Compound  Space group  Case  Method  Cell volume per atom [Å³/atom]  experiment
Sr2Pb  Pnma  -  DFT-HSE06  39  volume = 38.47 Å³/atom (diffraction)
rhombohedral ZnMoN2  R3m  -  rev-vdW-DF2  11  -
rhombohedral CdGe2I6  R-3  -  r2SCAN+rVV10  36  -
monoclinic PrBi2  P21/c  -  r2SCAN+rVV10  32  -
orthorhombic BaSi2  Pnma  -  DFT-r2SCAN  29  volume = 29.03 Å³/atom (diffraction)
orthorhombic SiAs2  -  non-spin-polarized  r2SCAN+rVV10  23  SiAs2 (Pa-3): volume = 18.21 Å³/atom (diffraction)
rhombohedral ZnAl4  R-3m  -  DFT-r2SCAN  16  -
rhombohedral BeGaNS  R3m  -  DFT-r2SCAN  13  -
hexagonal Sc2TaMnC4  P63/mmc  -  DFT-r2SCAN  11  -
monoclinic ordered Ge0.5Si2.5As2  C2/m  -  DFT-r2SCAN  24  -
InNbS2  P-6m2  -  DFT-r2SCAN  21  -
orthorhombic KMgH3  Cmcm  -  DFT-r2SCAN  19  KMgH3 (Pm-3m): volume = 13.04 Å³/atom (diffraction)